## AlGa3Sc2N6(010) slab (Cmmm, orthorhombic), 12.8 Å thin film
HSE06 results
theoretical lowest direct bandgap: 1.588 eV

## silver gallium disulfide (AgGaS2) (Pmn21, orthorhombic), (010) face, 15.8 Å thin film
SevenNet-0 (machine-learned potential) results
surface energy: 0.19 J/m²

## TiWNb2O8(010) slab (Cmmm, orthorhombic), 3.4 Å thin film
r2SCAN+rVV10 results
near-Fermi-level density of states (DOS, window half-width ≈ 0.2 eV): 0.740 states/eV per atom

## CrTiHfSi2 (Cmmm, orthorhombic)
SevenNet-0 (machine-learned potential) results
remark: doubtful: it relaxed to a cell whose proportions differ from the given one's by over 8%
bulk modulus: 166 GPa

## monoclinic HfO2 (P21/c), Sn substituting for Hf, 1 in 8
HSE06 results
theoretical largest eigenvalue gap in the neighborhood of the Fermi level: 5.344 eV
theoretical electronic gap between occupied and empty levels: 5.344 eV
lab value: undoped HfO2 (P21/c): band gap = 5.9 eV

## Ti2Ge (P4/nmm, tetragonal)
MACE-MPA-0 (machine-learned potential) results
mean atomic volume: 16.0 A^3/atom

## thallium gallium selenide (TlGaSe2) (I4/mcm, tetragonal)
evGW0@PBEsol results
theoretical lowest direct bandgap: 1.162 eV

## HfZrSn (Pnma), neutral Sn vacancy, 24-atom cell, from the pure elements
vdW-DF2 results
remark: doubtful: it includes the strain energy of another functional's geometry
E_f: 2.18 eV

## WPdP2(10-10) slab (P63/mmc, hexagonal), 11.8 Å thin film
r2SCAN results
theoretical band gap: 0.00 eV

## Al2Ti6N (P-3m1, trigonal)
PBEsol results
near-Fermi-level density of states (DOS, window half-width ≈ 0.4 eV): 0.991 states/eV per atom

## HgCdTe2 (P21/c, monoclinic), 2D sheet, 3L
r2SCAN+D3(BJ) results
theoretical band gap: 0.97 eV

## Mg8TaNb3O18 (P3)
r2SCAN results
ΔE_mix vs. P-3c1 Mg4Ta2O9 and P-3c1 Mg4Nb2O9: -0.171 meV per atom